With hybrid DFT (HSE06), we obtain for CaZrSiF2 (space group P3m1) a calculated least direct gap of 1.72 eV and a calculated band gap with spin-orbit coupling of 1.18 eV.
With hybrid DFT (HSE06), we obtain for Sb2TeSe2 (space group R3m) a calculated least direct gap of 0.64 eV.
Calculations on InMn3O6 (space group Ia-3) with hybrid DFT (HSE06) yield a calculated least direct gap of 2.73 eV.
In the lab, BaSbO3 (breathing-distorted cubic perovskite, Fm-3m) shows a smallest direct gap of 2.54 eV (powder, 300 K, diffuse reflectance spectroscopy). Calculations on BaSbO3 (space group R-3) with hybrid DFT (HSE06) yield a calculated least direct gap of 2.72 eV.
With hybrid DFT (HSE06), we obtain for Sn19Zn4Sr3Ba (space group R3) a calculated least direct gap of 0.25 eV.
With hybrid DFT (HSE06), we obtain for PoO2 (polonium dioxide) (space group Pbca) a calculated least direct gap of 3.51 eV and a calculated band gap with spin-orbit coupling of 2.81 eV.
With hybrid DFT (HSE06), we obtain for Sn2Li2Te3 (space group R-3m) a calculated least direct gap of 0.70 eV.
With DFT (r2SCAN), we obtain for YAgGeTe3 (space group R3m) a calculated least direct gap of 1.79 eV.
Calculations on Mg5GeS6 (space group P-3m1) with HSE06+D3 yield a calculated least direct gap of 2.66 eV, a density of 3.11 g/cm³ and an energy above competing phases of 46 meV/atom.
Calculations on BSO4F (space group R3) with hybrid DFT (HSE06) yield a calculated least direct gap of 9.13 eV.
In experiments on SiO2 (P42/mnm), the optical gap is 8.75 eV (single crystal, 290 K, optical absorption threshold). With hybrid DFT (HSE06), we obtain for FER-type zeolite silica (space group Immm) a calculated least direct gap of 7.48 eV.
With DFT (r2SCAN), we obtain for half-Heusler BiNiLu (space group F-43m) a calculated least direct gap of 0.46 eV.
With hybrid DFT (HSE06), we obtain for Cu2B2Se3S (space group C2) a calculated least direct gap of 2.36 eV, a density of 5.34 g/cm³ and an energy above competing phases of 6 meV/atom.
With hybrid DFT (HSE06), we obtain for SnAs2S2 (space group R-3m) a calculated least direct gap of 1.31 eV.
With hybrid DFT (HSE06), we obtain for Be24Mg6Se25S5 (space group P-4m2) a calculated least direct gap of 3.32 eV.
Calculations on Zn2MgSb3 (space group P21/c) with hybrid DFT (HSE06) yield a calculated least direct gap of 0.91 eV.
Calculations on Al2Si2O7 (space group C2/c) with hybrid DFT (HSE06) yield a calculated least direct gap of 7.19 eV.
With r²SCANh, we obtain for LiNbWO6 (space group P1) a calculated least direct gap of 4.97 eV, a calculated band gap with spin-orbit coupling of 4.92 eV, a density of 5.55 g/cm³ and an energy above competing phases of 80 meV/atom.
Calculations on CoAsTe (space group P213) with hybrid DFT (HSE06) yield a calculated least direct gap of 1.17 eV.
Calculations on LaTlSe2 (space group R-3m) with hybrid DFT (HSE06) yield a calculated least direct gap of 2.68 eV and a calculated band gap with spin-orbit coupling of 2.06 eV.
In experiments on YTaO4 (C2/c), the band gap is 5.0 eV (transmittance). With hybrid DFT (HSE06), we obtain for M-YTaO4 (space group C2/c) a calculated least direct gap of 5.91 eV.
Calculations on In3MgSb3Te (space group R3m) with hybrid DFT (HSE06) yield a calculated least direct gap of 0.90 eV.
Calculations on GaInS2 (space group R3m) with hybrid DFT (HSE06) yield a calculated least direct gap of 2.39 eV, a density of 3.83 g/cm³ and an energy above competing phases of 36 meV/atom.
With DFT (r2SCAN), we obtain for Ti3Y2O9 (space group P212121) a calculated least direct gap of 3.25 eV.